HSE06@PBE run on CsLiTeO4 in I-4, (100) surface, 12.1 Å film finished: E_vac − E_VBM = 8.03 eV
DFT (PBEsol) run on cubic Li6ZnCl8 in Fm-3m, neutral native Cl interstitial, 30-atom cell finished: calculated ε(lowest unoccupied) − ε(highest occupied) = 0.406 eV
optB88-vdW run on cubic LiPtAl2 in Fm-3m, neutral Al-site vacancy, 32-atom cell, from the pure elements (remark: doubtful: it includes the strain energy of another functional's geometry) finished: formation energy = 1.26 eV
HSE06@PBE run on xenotime-type LuPO4, (110) slab, 4.8 Å film finished: CBM depth below vacuum = 2.69 eV
DFT (PBE) run on zinc blende Si0.5Ge0.5, (110) slab, 7.8 Å film, hydrogen-capped finished: CBM depth below vacuum = 3.03 eV
r2SCAN meta-GGA run on monoclinic ScAlO3 in C2/m finished: calculated smallest direct gap = 4.950 eV
PBE+D3(BJ) run on hexagonal MoSSe in P-6m2 finished: a = 3.211 Å, c = 12.41 Å
PBE0@PBE run on beta-Ge3N4 in P63/m, (0001) slab, 4.7 Å film finished: CBM depth below vacuum = 5.24 eV
PBE+D3(BJ) run on hexagonal ordered W0.5Mo0.5STe in P-6m2, Al substituting for Mo, 1 in 4 finished: substitution energy = 1.93 eV
DFT (PBE) run on α-GeSe, sheet, 1 layer finished: CBM depth below vacuum = 3.35 eV; vs expt.: GeSe (Pnma): electron affinity = 4.27 eV (ionisation energy less the band gap)
DFT (PBEsol) run on anatase-type ZrO2, (110) slab, 7.1 Å film finished: CBM depth below vacuum = 2.65 eV; vs expt.: ZrO2 (phase not stated): electron affinity = 2.5 eV
SCAN run on cubic Fe in Fm-3m (remark: doubtful) finished: density of states N(E) averaged over approximately EF ± 0.2 eV = 1.522 states/eV per atom, mean carrier speed at the Fermi energy = 3.868 10⁵ m/s
SCAN run on TaNb2C3 in I4/mmm, neutral C-on-Nb antisite, 30-atom cell finished: density of states N(E) averaged over approximately EF ± 0.4 eV = 0.272 states/eV per atom
DFT-LDA run on orthorhombic TiNbB2 in Amm2 finished: density of states N(E) averaged over approximately EF ± 0.4 eV = 0.425 states/eV per atom
DFT (PBEsol) run on tetragonal ordered Mg0.5Zn0.5O in P4/mmm, (110) slab, 4.2 Å film finished: surface energy γ = 0.86 J m-2
HSE06 hybrid DFT run on trigonal ordered MoSe1.5Te0.5 in P3m1, As substituting for Te, 1 in 4 finished: calculated largest eigenvalue gap in the neighborhood of the Fermi level = 0.877 eV, calculated ε(lowest unoccupied) − ε(highest occupied) = 0.000 eV; vs expt.: MoSe1.5Te0.5 (alloy, P63/mmc): optical gap = 1.42 eV (1 layer, photoluminescence peak)